| Crystal | Space group | System | Functional | Result | measured |
|---|---|---|---|---|---|
| SbSeI | P3m1 | - | r²SCAN+rVV10 | frequency of the lowest-lying optic mode at the zone centre 68 1/cm; top of the phonon spectrum at Γ with the LO–TO correction applied 202 1/cm; average frequency ω_avg of the polar lattice vibrations 73 1/cm | - |
| P2TeO7 | P-1 | gap: G0W0 | the Bethe-Salpeter equation (on r²SCAN's bands) | S1 exciton binding energy (BSE) 0.876 eV; first bright exciton energy above S1 0.000 meV; E(first non-dark singlet) − E(S1) 0.000 meV; total oscillator strength per unit volume of the lowest-energy bright exciton 2.46 per nm³; f_osc (first bright exciton, optimal polarization) 7.4 per nm³; singlet–triplet exchange splitting of the lowest exciton 691.5 meV | - |
| BiTe | Fm-3m | - | r2SCAN meta-GGA | ρ 8.26 g cm⁻³; energy above the convex hull of competing phases 174 meV atom⁻¹; E_coh 2.33 eV/atom; D(EF) 0.72 per eV per atom | BiTe (tsumoite, P-3m1): density 8.16 g/cm³ (natural mineral, directly measured) |
| 2H delafossite CuAlO2 | - | - | r2SCAN meta-GGA | V/N 9.9 Å³/atom | volume 9.99 Å³/atom (diffraction) |